DFT (LDA) run on zirconium aluminum carbide Zr₃AlC [Pm3̄m] finished: formation energy per atom = -0.6 eV per atom
DFT-PBEsol run on ordered Si₀.₁Ge₀.₉ [I4̄m2], -1.6% strain applied along the [110] axis finished: strain energy = 1.718 meV atom⁻¹, axial stress under uniaxial loading (tensile positive) = -1.510 GPa
DFT-r2SCAN run on Ba3Sr2CaSi2Cl4 [C2] (remark: doubtful: the gap is so narrow that the bands may be inverted) finished: electron band mass = 0.44 m0
DFT-HSE06 run on CrB-type SrSi finished: DOS within ~0.2 eV of EF = 0.249 states/eV per atom
DFT (LDA) run on Cs3K2AgSb2 [R-3m] finished: V/N = 38 Å³ per atom
DFT-PBEsol run on zinc blende ZnS, +2% strain applied along the [001] axis (remark: without LO-TO splitting) finished: highest optical phonon frequency at Γ = 280 cm-1; vs lab value: unstrained ZnS (F-43m): highest zone-centre phonon 278 cm⁻¹ (at 16 K, by Raman scattering)
DFT-PBEsol run on Ni3C [R-3c], +2.4% biaxial strain in the (0001) plane, other dimensions held (remark: without LO-TO splitting) finished: highest optical phonon frequency at Γ = 675 cm-1
DFT-PBEsol run on TeSe₂ [P4₁2₁2] finished: V/N = 29 Å³ per atom
DFT-r2SCAN run on intermetallic VCr₂ [I4/mmm] finished: D_calc = 7.264 g/cm3, average nearest-neighbor distance ⟨dNN⟩ = 2.462 Å, lattice parameter a = 2.862 Å, unit cell dimension c = 8.648 Å, mean distance between the chromium site and the 8 closest atoms = 2.473 Å
DFT-r2SCAN run on intermetallic SmIr₂Sn₂ [I4/mmm] finished: elastic stiffness c13 = 76.22 GPa, elastic stiffness c33 = 170.2 GPa, elastic stiffness c44 = 47.39 GPa, largest atomic spin magnetic moment = 5.663 μ_B, νH = 0.298, longitudinal sound velocity vl (polycrystalline) = 3.906 km s⁻¹
DFT-HSE06 run on BaB₂ZrS₃O₃ [P1] finished: formation energy per atom = -2.1 eV per atom
DFT-r2SCAN run on ordered SnS₀.₅Se₁.₅ [Pm] (remark: doubtful: it includes the strain energy of another functional's geometry) finished: formation energy per atom = -0.4 eV per atom
HSE06+D3(BJ) run on SeO₂ [C2/c] (remark: doubtful: it relaxed to a cell whose proportions differ from the given one's by over 8%) finished: calculated band gap = 4.1 eV
DFT-r2SCAN run on ordered Cs₀.₅K₀.₅Br [Fm3̄m], cell parameters taken from RbKBr₂ finished: average nearest-neighbor distance ⟨dNN⟩ = 3.514 Å, mean distance between the cesium site and the 8 closest atoms = 3.514 Å
DFT-r2SCAN run on Hg₃Cd₂STe₄ [Cm], -1.6% strain applied along the [010] axis finished: d_max from Cd to its first coordination shell = 2.859 Å, mean lateral strain ε_lat = 0.543 %
DFT-PBEsol run on VCr3B2 [Fmm2] finished: formation energy per atom = -0.5 eV per atom
HSE06+D3(BJ) run on Sn3S5Te [P31m] finished: calculated band gap = 1.6 eV
DFT-PBEsol run on NbWSnP [Imm2] finished: νH = 0.324, longitudinal sound velocity vl (polycrystalline) = 5.124 km s⁻¹, polycrystalline shear wave velocity = 2.613 km s⁻¹, ΘD (elastic) = 336.3 K
DFT (LDA) run on intermetallic MgYAgAu [I4/mmm] finished: V/N = 19 Å³ per atom
optB88-vdW run on ordered PbS₀.₆Se₀.₄ [R3̄m] (remark: doubtful) finished: direction-averaged hole mass mh (harmonic mean) = 0.149 m0
SevenNet-l3i5 (machine-learned potential) run on intermetallic TiV₄W [F4̄3m] (remark: without LO-TO splitting) finished: highest optical phonon frequency at Γ = 280 cm-1
DFT-r2SCAN run on intermetallic HfFeIrTl [F4̄3m] finished: formation energy per atom = 0.0 eV per atom
WC run on NaCdCl3 [Pm-3m] finished: V/N = 27 Å³ per atom
DFT-HSE06 run on orthorhombic perovskite InBiO₃ [Pna2₁], +0.5% (010) biaxial strain (remark: without LO-TO splitting) finished: highest optical phonon frequency at Γ = 604 cm-1
B3PW91 run on ordered Sc₀.₆In₀.₄N [I4/mmm] finished: calculated band gap = 1.9 eV
SevenNet-0 (machine-learned potential) run on ordered Sn₀.₂₅Si₀.₇₅ [Cm], (001) plane strained biaxially by +3%, remaining dimensions unchanged finished: lowest optical-branch frequency at the BZ center (negative for an imaginary mode) = 65.58 cm-1
DFT-HSE06 run on Bi2ScAlO6 [R-3] finished: calculated band gap = 3.8 eV
DFT (LDA) run on ZrTiFeAl3 [R3m] finished: calculated band gap = 0.0 eV
PET-MAD-S 1.6 (machine-learned potential) run on sodium lithium thallium bromide Na₂LiTl₂Br₅ [C2/m] finished: isotropic shear modulus μ (Hill approximation) = 8.36 GPa, VRH Young's modulus = 21.96 GPa, Γ-point frequency of the computational cell's topmost phonon branch = 213.3 cm-1, νH = 0.314, longitudinal sound velocity vl (polycrystalline) = 2.534 km s⁻¹, polycrystalline shear wave velocity = 1.321 km s⁻¹
DFT-HSE06 run on pyrite-type PtP₂ finished: calculated band gap = 1.8 eV
PET-OMat-S (machine-learned potential) run on intermetallic TiMo₂ [Cmme] finished: V/N = 16 Å³ per atom
PET-OMat-S (machine-learned potential) run on RbKCa2P2 [P4mm], on the lattice of RbKCa2As2 finished: lowest optical-branch frequency at the BZ center (negative for an imaginary mode) = 39.91 cm-1